Calculated properties

We ran r2SCAN+rVV10 on V in Im-3m and found that its elastic modulus C33 is 286 GPa, its elastic modulus C44 is 17.5 GPa and its elastic modulus C66 is 17.5 GPa. When it is measured, the C44 is 43 GPa (single crystal, 300 K).
When hemimorphite (Zn4Si2O7(OH)2·H2O) is calculated with PBE0, the volume per atom is 12 Å^3/atom. Experimentally, it has a volume of 11.48 Å³/atom (diffraction).
We ran MS2 on CdCl2-type manganous chloride and found that its volume per atom is 24 Å^3/atom.
When marcasite-type OsP2 in Pnnm is calculated with BEEF-vdW, the calculated energy gap is 0.8 eV. In experiments on it, the band gap is 1.2 eV (powder, 300 K, optical reflectance).
We ran r2SCAN+rVV10 on cadmium monoantimonide in Pbca and found that its static relative permittivity is 29. When CdSb (Pbca) is measured, the static permittivity is 16.4.
We ran r²SCAN on rhombohedral praseodymium orthoaluminate (structure relaxed with r2SCAN+rVV10) (remark: of the electrons alone, at long wavelengths) and found that its index of refraction (n) is 2.07 and its double refraction is 0.0203.
When Cs1 Gd1 Te3 Zn1 in Cmcm is calculated with optB88-vdW, the ΔHf is -1.2 eV/atom.
We ran rev-vdW-DF2 on B3 Ba6 S12 Sb1 in P2_1/c and found that its volume per atom is 25 Å^3/atom. When B3 Ba6 S12 Sb1 (P21/c) is measured, the volume is 25.59 Å³/atom (293 K, diffraction).
When As1 Rb3 S11 Ta2 in Cc is calculated with r2SCAN0, the volume per atom is 27 Å^3/atom. In experiments on As1 Rb3 S11 Ta2 (Cc), the volume is 25.67 Å³/atom (100 K, diffraction).
We ran BLYP on pyrite-type nickel diselenide in Pa-3 and found that its cell parameter a is 6.141 Å. Experiment gives it a = 5.96 Å (powder).
When B2 Co3 Lu1 in P6/mmm is calculated with AM05, the ΔHf is -0.6 eV/atom.
We ran optB86b-vdW on ZnCr2O4 in Fd-3m and found that its spin magnetic moment of Cr is 2.33 μ_B.
We ran HSE06+D3 on mercury monochloride in I4/mmm and found that its volume per atom is 27 Å^3/atom. As measured, it has a volume of 27.35 Å³/atom (diffraction).
When wolframite nickel tungsten oxide is calculated with vdW-DF3-opt2, the ΔHf is -1.8 eV/atom. When it is measured, the formation enthalpy is -1128 kJ/mol (298 K).
When B2 ZrIr is calculated with optB88-vdW, the volume per atom is 18 Å^3/atom. Experiment gives ZrIr (Pm-3m) a volume of 18.26 Å³/atom (diffraction).
We ran r2SCAN0 on K2Mn(SO4)2·2H2O in P-1 and found that its cell parameter a is 6.519 Å, its lattice constant b is 7.301 Å, its c is 10.644 Å, its lattice angle α is 72.78 deg, its lattice parameter β is 74.07 deg and its γ is 69.63 deg.
We ran PBE on BaV6O11 in P63/mmc and found that its rigidity modulus μ of the isotropic aggregate is 90.5 GPa, its polycrystalline Young's modulus E is 234 GPa, its Poisson's ratio (polycrystalline average) is 0.292, its elastic modulus C11 is 336 GPa, its elastic modulus C12 is 150 GPa and its elastic modulus C13 is 116 GPa.
We ran RPA on cubic cadmium difluoride (at the r2SCAN geometry) and found that its ΔHf is -2.4 eV/atom. In experiments on it, the formation enthalpy is -690 kJ/mol (298 K).
We ran r2SCAN0 on perovskite potassium trifluorocobaltate(II) and found that its cell parameter a is 4.042 Å. In experiments on KCoF3 (Pm-3m), a = 4.069 Å (cubic perovskite, single crystal, 293 K, X-ray diffraction).
We ran PBEsol on ε-iron monosilicide and found that its cell parameter a is 4.406 Å. Experiment gives it a = 4.483 Å.
We ran PBEsol on SrTa2O6 in Pnma and found that its cell parameter a is 11.035 Å, its lattice constant b is 7.620 Å and its c is 5.586 Å. When SrTa2O6 (Pnma) is measured, a = 11.013, b = 7.632, c = 5.621 Å (diffraction, on the paper's own axes).
When aeschynite-type calcium metatantalate is calculated with r2SCAN+rVV10, the volume per atom is 12 Å^3/atom. Experimentally, it has a volume of 12.41 Å³/atom (diffraction).
We ran optB86b-vdW on bixbyite scandium sesquioxide and found that its elastic modulus C33 is 274 GPa, its elastic modulus C44 is 87.5 GPa and its elastic modulus C66 is 87.5 GPa.
When AuGa2 in Fm-3m is calculated with vdW-DF2, the bulk modulus B0 is 30 GPa.
We ran LAK on Bi2 Cl8 Hg3 S2 in C2/m (structure relaxed with r2SCAN+rVV10) and found that its calculated direct band gap is 3.70 eV. Experiment gives Bi2 Cl8 Hg3 S2 (C2/m) an optical gap of 3.26 eV (at an unstated temperature, by optical measurement).
When rock-salt NaCl in Fm-3m is calculated with vdW-DF3-opt2, the TO phonon wavenumber at the Brillouin zone centre is 175 cm^-1. In the lab, it shows a zone-centre TO phonon of 164 cm⁻¹ (300 K, reststrahlen frequency).
We ran LAK on T′-neodymium copper oxide (after r2SCAN+U structural relaxation) (remark: 4f levels left out) and found that its calculated energy gap is 0.7 eV.
We ran HSEsol on chalcopyrite silver thioaluminate and found that its volume per atom is 21 Å^3/atom. In experiments on AgAlS2 (I-42d), the volume is 20.80 Å³/atom (diffraction).
We ran HSE06+D3 on holmium(III) nitride in Fm-3m and found that its volume per atom is 14 Å^3/atom. Experimentally, it has a volume of 14.44 Å³/atom (diffraction).
When Ca1 P2 Zn2 in P-3m1 is calculated with revTPSS, the ΔHf is -0.7 eV/atom.
We ran vdW-DF-cx on D03 Fe3Ga in Fm-3m and found that its spin magnetic moment of Fe is 2.42 μ_B. As measured, it has an ordered moment of 2.18 μB (for Fe, 298 K, site D).
We ran LDA on rock-salt PbTe in Fm-3m and found that its elastic modulus C33 is 138 GPa, its elastic modulus C44 is 15.8 GPa and its elastic modulus C66 is 15.8 GPa. In the lab, it shows a C44 of 13.43 GPa (single crystal, 303.2 K).